Computed values

Formula; Space group; observed; Theory; Remark; Heat of formation [eV/atom]
Mg2NiCu3; R-3m; -; DFT-LDA; -; -0.17
HfCuGe; P-6m2; -; optB88-vdW; -; -0.39
CuGaSeS; I212121; -; GGA-PBEsol; -; -0.53
Ni2CuIn; P4/mmm; -; r2SCAN+rVV10; -; -0.06
MgScTiCSn; Pmmm; -; r2SCAN+rVV10; -; -0.58
Li2CdSnTe4; I-42m; -; GGA-PBEsol; -; -0.51
BaMgTeSe; Pm; -; GGA-PBEsol; -; -1.37
TiNb2Sn; Ama2; -; revTPSS; doubtful: it includes the strain energy of another functional's geometry; -0.30
CaMg2Ga2; I4/mmm; -; LAK; doubtful: it includes the strain energy of another functional's geometry; -0.30
MgCdZn2O4; Cmmm; -; vdW-DF2; -; -1.88
MnCuPtAu; Pmmm; -; AM05; doubtful: it includes the strain energy of another functional's geometry; -0.14
Zr2SSe2Te; P3m1; -; TM; doubtful: it includes the strain energy of another functional's geometry; -1.34
lead metavanadate; C222; PbV2O6 (Pnma): formation enthalpy = -1842 kJ/mol, or -2.121 eV/atom (room-temperature solution calorimetry); N12; -; -2.04
Y2Ru3Ni; R-3m; -; GGA-PBEsol; -; -0.33
La4SnSe3; I4/mmm; -; GGA-PBEsol; -; -1.72
CdAlB4; Immm; -; HSE; doubtful: it includes the strain energy of another functional's geometry; 0.32
Au2SiSe3; Imm2; -; r²SCAN; -; -0.08
barium thioaluminate; I422; -; PET-OMat-S (machine-learned potential); -; -1.50
ScGeNO2; Imma; -; r²SCAN; -; -1.89
Cd4ZnSeTe4; I-4m2; -; PET-OMAD-S (machine-learned potential); -; -0.41
Mg2CdZn2S5; I-4m2; -; GGA-PBEsol; -; -1.02
ordered Ba0.5Sr0.5Te; P4/mmm; -; r²SCAN; -; -2.06
MgPt2In; P4/mmm; -; rev-vdW-DF2; -; -0.67
Hf3AuCu2; P4/mmm; -; SevenNet-l3i5 (machine-learned potential); -; -0.24